Benchmark for Hf3Mn2Ga6 (Pmmn)

Volume. Calculations give 16.5 Å³/atom with r2SCAN meta-GGA. Experiment gives 16.38 Å³/atom (diffraction).